Computed values

tetragonal U3Si (+2.4% biaxial strain in the (100) plane) was studied in GGA-PBEsol, where its volume equals 19.0 Å³ per atom. Experimentally, unstrained U3Si (I4/mcm) has a volume of 19.77 Å³/atom (diffraction). Mg2ZnO3 (I4/mmm) (-0.5% biaxial strain in the (100) plane) was studied in GGA-PBEsol (remark: doubtful), where its hole mass (harmonic mean over directions) equals 0.837 m_e. ReTe2 (No. 194) was studied in rev-vdW-DF2, where its density of states within about 0.2 eV of the Fermi level equals 0.881 states/eV per atom. Within PET-OMAD-S (machine-learned potential), TiSiGe (P2/c) is found to have a volume of 14.6 Å³ per atom. Zn4SeTe2S (No. 8) (-0.8% uniaxial strain along [001]) was studied in GLLB-SC, where its mean electron effective mass equals 0.13 electron masses. Within DD-r²SCANH, Cd4TaNbO9 (No. 158) is found to have a computed smallest direct gap of 4.463 eV. UNi2 (No. 63) was studied in rVV10, where its density of states within about 0.2 eV of the Fermi level equals 1.804 states/eV per atom. Within MACE-MPA-0 (machine-learned potential), TiRu6Si5 (Cmmm) is found to have a shear modulus (Hill average) of 129.7 GPa, a Young's modulus (Hill average) of 340.4 GPa, a Poisson's ratio (Hill average) of 0.312, a longitudinal speed of sound in a polycrystal of 7.458 km/s, a transverse speed of sound in a polycrystal of 3.897 km/s and an elastic Debye temperature of 553.8 K. La6GePb2 (No. 38) was studied in SevenNet-0 (machine-learned potential) (remark: doubtful), where its shear modulus (Hill average) equals 6.20 GPa, its Young's modulus (Hill average) equals 17.78 GPa, its Poisson's ratio (Hill average) equals 0.434, its longitudinal speed of sound in a polycrystal equals 2.711 km/s, its transverse speed of sound in a polycrystal equals 0.926 km/s and its elastic Debye temperature equals 97.07 K. Ba6Sr5CaMg4 (No. 12) (+1% biaxial strain in the (010) plane) was studied in GGA-PBEsol (remark: doubtful), where its energy relative to the unstrained cell equals 0.679 meV/atom. Y4AlS3 (I4/mmm) was studied in HSE, where its lowest optical phonon at the zone centre (negative if imaginary) equals 101.7 cm⁻¹. S2As2O9 (No. 14) (at 2 GPa) was studied in rVV10 (remark: without LO-TO splitting), where its highest zone-center phonon frequency equals 1201 cm⁻¹.